MnZn4 (Im-3m) by GGA-PBE (remark: not the ground state) → V/N 18 A^3/atom
1T-HfS2 (P-3m1) by DFT-LDA → V/N 21 A^3/atom
Ga3PAs2 (Cm), uniaxial [010] strain of +2% by GGA-PBE → largest As–ligand distance in the first coordination shell 2.521 Å, mean transverse normal strain -0.430 %
Ag6GaSb (Pmm2), uniaxial [100] strain of -2.25% by SevenNet-l3i5 (machine-learned potential) → V/N 19 A^3/atom
AuAgSn8 (C222), ε_biax = +1.5% in the (001) plane by GGA-PBE (remark: doubtful) → electronic density of states near the Fermi level (within about 0.2 eV) 0.471 states/eV per atom
Ga, 2D slab by DFT-LDA → electronic density of states near the Fermi level (within about 0.4 eV) 0.390 states/eV per atom
L11 CoPt by SCAN → electronic density of states near the Fermi level (within about 0.2 eV) 0.818 states/eV per atom, mean Fermi speed 4.678 10⁵ m/s, spin polarization near the Fermi level -61.24 %, largest single-site spin moment (m_max) 2.027 Bohr magnetons; vs observed: CoPt (CuAuI type, P4/mmm): ordered moment 1.6 μB (for Co, atomically ordered)
Rb2GeSe3 (C2/m) by GGA-PBEsol → V/N 34 A^3/atom; vs observed: volume 33.99 Å³/atom (diffraction)
ZrVC2 (P4/mmm) by GGA-PBEsol → V/N 11 A^3/atom
Pb2InPO6 (P4/mmm) by MACE-MPA-0 (machine-learned potential) → C44 41.92 GPa, ν (Hill average) 0.308, vL (polycrystal) 4.902 km/s, speed of sound (shear waves, polycrystal) 2.583 km/s, θD from the mean sound velocity 365.6 K
Nb3VO8 (P2/m) by r2SCAN+rVV10 → net magnetization 0.3 μB per atom
CaMnF2I2 (R-3m) by PET-OMat-S (machine-learned potential) → C11 14.28 GPa, C12 5.23 GPa, C13 6.80 GPa, C33 22.03 GPa, C44 -31.92 GPa
GaAl5P6 (P3m1) by HSE06@PBE → calculated band-gap energy 2.4 eV
anatase-type ZrO2, ε_biax = -3% in the (110) plane by GGA-PBEsol (remark: without LO-TO splitting) → highest-frequency Γ mode without LO–TO splitting 629 cm^-1; vs observed: unstrained ZrO2 (monoclinic, P21/c): highest zone-centre phonon 753 cm⁻¹ (powder, Raman spectroscopy)
YGaN2 (R-3m), on the lattice of YInN2 by GGA-PBEsol (remark: without LO-TO splitting) → highest-frequency Γ mode without LO–TO splitting 496 cm^-1
Li4Ru3NiO8 (R-3m) by PET-OMat-S (machine-learned potential) → V/N 9 A^3/atom